Compound & Symmetry & observed & Method & Result \\
\hline
Pt$_{2}$Au$_{3}$ & R$\bar{3}$m, #166 & - & r²SCAN & heat of formation 0.0 eV/atom \\
Al$_{2}$SeO$_{6}$ & Pnnm, #58 & - & r²SCAN & shear elastic modulus 119 GPa; elastic modulus 291 GPa \\
wurtzite-stannite Ag$_{2}$HgGeS$_{4}$ & - & - & r²SCAN & r2SCAN electronic dielectric constant 7.39 \\
NbCr$_{11}$Si$_{24}$ & F222, #22 & - & r²SCANh & crystal density 5.27 g cm⁻³; energy above the convex hull of competing phases 61 meV per atom \\
wurtzite CoO & P63mc & CoO (Fm-3m): volume 9.71 Å³/atom (diffraction) & r²SCAN & volume per atom 12 A^3/atom \\
KGe2N3 & Cmc21 & - & the study of doping limits (r²SCAN+rVV10, against HSE06's band edges) & E$_{C}$ − E$_{F}$ at the n-type doping limit 0.05 eV; p-type dopability limit above the valence band edge 0.74 eV; min(n-type doping limit below CBM, p-type doping limit above VBM) 0.05 eV \\
Cu$_{2}$AlBO$_{4}$ & I$\bar{4}$, #82 & - & r²SCAN & crystal density 5.05 g cm⁻³; energy above the convex hull of competing phases 196 meV per atom; atomization energy per atom 5.46 eV/atom \\
La$_{2}$Zn$_{3}$Ga$_{5}$ & Ibam, #72 & - & r²SCAN & volume per atom 20 A^3/atom \\